{"formula": "ordered Si₂.₅Ge₀.₅C₂", "sg": "Imm2, orthorhombic", "case": "+2% strain applied along the [100] axis", "xc": "PBEsol", "volume [Å³ per atom]": 11.9}
{"formula": "Ti5Au", "sg": "P4/mmm", "xc": "PBEsol", "volume [Å³ per atom]": 16.6}
{"formula": "C5H10N2O7P2", "sg": "P-1", "case": "at 6 GPa", "xc": "r2SCAN+D4", "volume [Å³ per atom]": 7.6, "experimental value": "C5H10N2O7P2 (P-1) at ambient pressure: volume = 9.14 Å³/atom (298 K, diffraction)"}
{"formula": "AlMo₄Ti", "sg": "C2/m, monoclinic", "case": "+1.5% strain applied along the [001] axis", "xc": "r2SCAN", "volume [Å³ per atom]": 15.7}